Calculated properties

According to DFT (r2SCAN), tetragonal ZnInAlS4 (I-4, No. 82) (remark: without LO-TO splitting) has a top zone-centre optical mode of 446 cm-1.
At the r2SCAN0 level, rhombohedral BaAl2O(BO3)2 (R32, No. 155) (remark: without LO-TO splitting) shows a top zone-centre optical mode of 1332 cm-1.
According to DFT (r2SCAN), orthorhombic Gd3FeO6 (Cmc21, No. 36) (remark: without LO-TO splitting) has a top zone-centre optical mode of 652 cm-1.
According to DFT (r2SCAN), monoclinic MnPdO4 (P21/c, No. 14) (remark: without LO-TO splitting) has a top zone-centre optical mode of 741 cm-1.
At the DFT (r2SCAN) level, monoclinic CdAl4O7 (C2/c, No. 15) (remark: without LO-TO splitting) shows a top zone-centre optical mode of 926 cm-1.
In the lab, GaSe0.5S0.5 (alloy, layered hexagonal, P63/mmc) shows a highest zone-centre phonon of 340 cm⁻¹ (Raman spectroscopy). At the r2SCAN+rVV10 level, Ga2SeS (Pnma) (remark: without LO-TO splitting) shows a top zone-centre optical mode of 345 cm-1.
At the HSEsol level, AgZn2GaS4 (I-42m) (remark: without LO-TO splitting) shows a top zone-centre optical mode of 373 cm-1.
At the HSEsol level, orthorhombic Cs2Te2 (Pbam, No. 55) (remark: without LO-TO splitting) shows a top zone-centre optical mode of 184 cm-1.
According to DFT (r2SCAN), monoclinic SnSi2O6 (C2/c, No. 15) (remark: without LO-TO splitting) has a top zone-centre optical mode of 1119 cm-1.
According to DFT (r2SCAN), tetragonal Na2HgGeO4 (I-4, No. 82) (remark: without LO-TO splitting) has a top zone-centre optical mode of 731 cm-1.
According to DFT (r2SCAN), orthorhombic CuZn2InS4 (Pmn21, No. 31) (remark: without LO-TO splitting) has a top zone-centre optical mode of 340 cm-1.
At the r2SCAN+U level, Fe-langasite Sr3Fe3TaSi2O14 (remark: without LO-TO splitting) shows a top zone-centre optical mode of 987 cm-1.
In the lab, MgSiO3 (R-3) shows a highest zone-centre phonon of 802 cm⁻¹ (powder, 293 K, Raman spectroscopy). According to r2SCAN0, protoenstatite (MgSiO3) (remark: without LO-TO splitting) has a top zone-centre optical mode of 1192 cm-1.
At the PBE0 level, orthorhombic Cs2ZrO3 (Cmcm, No. 63) (remark: without LO-TO splitting) shows a top zone-centre optical mode of 714 cm-1.
At the HSEsol level, monoclinic Zn3Al2Te6 (C2, No. 5) (remark: without LO-TO splitting) shows a top zone-centre optical mode of 346 cm-1.
According to hybrid DFT (HSE06), Li7NbO6 (R3) (remark: without LO-TO splitting) has a top zone-centre optical mode of 753 cm-1.